Simulation summary

## MgHgTe2 in R3m, (11-20) surface, 4.6 Å film
HSE06@PBE results
E_vac − E_VBM: 5.91 eV

## Ta2WC3 in P21/m, no. 11, neutral missing W atom, 24-atom cell
DFT (PBEsol) results
average outward relaxation of the first-neighbor shell around the defect: 0.007 Å
maximum host-atom displacement Δr_max: 0.171 Å

## YAl2 in Fd-3m, no. 227, neutral Y on the Al site, 24-atom cell, Al-rich
SCAN results
remark: doubtful: it includes the strain energy of another functional's geometry
ΔE_f: 3.78 eV

## Li5PCl2 in P2/m, no. 10, Li-site Na (site 4 of 5), 1 in 20
HSE06@PBE results
calculated width of the largest electronic gap close to E_F: 2.379 eV
calculated E_gap (HOMO-LUMO): 2.379 eV

## 2H-MoSe2, neutral missing Se atom, 24-atom cell, Mo-rich
PBE+D3(BJ) results
ΔE_f: 2.14 eV

## GaP(110), 11.6 Å film
PBE+D3(BJ) results
E_vac − E_VBM: 5.28 eV
measured: ionisation energy = 6.01 eV ((110) face)

## BAlN2 in P3m1, no. 156
PBE0@PBE results
calculated energy gap: 6.16 eV

## CsMnSb in P4/nmm, no. 129
hybrid DFT (HSE06) results
calculated width of the largest electronic gap close to E_F: 1.429 eV
calculated E_gap (HOMO-LUMO): 1.429 eV
largest on-site spin moment: 4.323 Bohr magnetons
measured: ordered moment = 4.31 μB (for Mn, at 10 K, by neutron diffraction)

## AlB3N4, nanosheet
DFT (r2SCAN) results
CBM depth below vacuum: 1.17 eV

## HfSnO4 in P-421m, (100) surface, 7.3 Å film
DFT (PBE) results
E_surf: 1.18 J m-2

## Pb4SnSe5 in C2/m, no. 12, neutral Sn on the Se site (site 2 of 3), 30-atom cell, from the pure elements
DFT (PBEsol) results
ΔE_f: 2.52 eV

## TaMoN2 in P-3m1, no. 164, N-site C, 25% C
SCAN results
mean density of states in a window of roughly ±0.4 eV centred on E_F: 0.304 states/eV per atom

## YScInN3 in P3m1
DFT (PBEsol) results
elastic modulus C33: 343.7 GPa
elastic modulus C44: 88.84 GPa

## GaAl2N3 in P63mc, O substituting for N (next to 1 Al and 3 Ga), 16.7% O
DFT (PBE) results
calculated width of the largest electronic gap close to E_F: 1.032 eV
calculated E_gap (HOMO-LUMO): 0.000 eV
measured: GaAl2N3 (alloy, P63mc): band gap = 4.87 eV (film, optical transmittance and reflectance)

## TiZrNTe2 in R3m, sheet, 2 layers
PBE+D3(BJ) results
cleavage energy: 0.60 J m-2

## Ga3P2As in P3m1, no. 156
MACE-MPA-0 (machine-learned potential) results
ΔE_f: -0.40 eV atom⁻¹

## Ti3W3Al2C4 in P-3m1, no. 164
PET-OMat-S (machine-learned potential) results
elastic modulus C44: 133.8 GPa
Poisson's ratio (Hill): 0.232

## Heusler TiRu2Al(110) in Fm-3m, no. 225, 17.0 Å film
DFT (PBE) results
remark: doubtful: it includes the strain energy of another functional's geometry
E_surf: 2.37 J m-2

## ordered WSe1.5S0.5 in Cm, no. 8
r²SCAN+D3(BJ) results
ΔE_f: -0.70 eV atom⁻¹

## ZnSnO3 in R32, no. 155, neutral missing Sn atom, 40-atom cell
DFT (PBEsol) results
total spin moment m_s of the cell: 3.998 Bohr magnetons
largest on-site spin moment: 0.307 Bohr magnetons

## VSnTe4 in P2/m, no. 10, neutral missing vanadium atom, 24-atom cell
r²SCAN+rVV10 results
mean density of states in a window of roughly ±0.4 eV centred on E_F: 0.617 states/eV per atom
spin polarisation of the electronic states near the Fermi level: 6.85 %
total spin moment m_s of the cell: 1.929 Bohr magnetons
largest on-site spin moment: 1.806 Bohr magnetons

## rock salt SnTe(001) in Fm-3m, no. 225, 15.7 Å film
DFT (PBE) results
remark: doubtful: it includes the strain energy of another functional's geometry
E_surf: 0.16 J m-2

## CaCuH3 in Pm-3m, no. 221, Cu-site Co, 1 in 8
DFT (PBE) results
remark: doubtful: it includes the strain energy of another functional's geometry
substitution energy: -0.74 eV

## Ir(110), 6.8 Å film
SevenNet-0 (machine-learned potential) results
E_surf: 3.16 J m-2

## Ir2AlSi2 in P-3m1, (10-10) surface, 10.7 Å film
DFT (PBEsol) results
work function φ: 4.96 eV

## baddeleyite-type TaNO(001), 5.2 Å film
DFT (PBE) results
E_surf: 1.33 J m-2

## GeBiSbTe4, nanosheet
DFT (PBEsol) results
remark: doubtful
E_vac − E_VBM: 4.66 eV

## PdSeS in P21/c, no. 14
PET-OMAD-S (machine-learned potential) results
ΔE_f: -0.30 eV atom⁻¹

## FeCoNi in I4mm, no. 107
DFT (PBE) results
mean density of states in a window of roughly ±0.4 eV centred on E_F: 1.073 states/eV per atom
spin polarisation of the electronic states near the Fermi level: -62.36 %
largest on-site spin moment: 2.629 Bohr magnetons

## HfZrTi2Nb2N6 in C2, no. 5
DFT (PBEsol) results
mean density of states in a window of roughly ±0.4 eV centred on E_F: 0.392 states/eV per atom
E_mix (ref. ZrTiNbN3 and HfTiNbN3, both Imm2): 0.099 meV per atom

## Hf2TaNbC4 in P2/m, no. 10, neutral missing C atom (next to 3 Hf, 1 Nb and 2 Ta), 32-atom cell, from the pure elements
SevenNet-0 (machine-learned potential) results
ΔE_f: 1.23 eV

## LiCu2F5(001) in Cmcm, no. 63, 4.9 Å film
DFT (PBEsol) results
mean nearest-neighbor separation: 1.873 Å
extent of the slab's atomic coordinates along the surface normal: 3.072 Å
closest atom–atom distance: 1.799 Å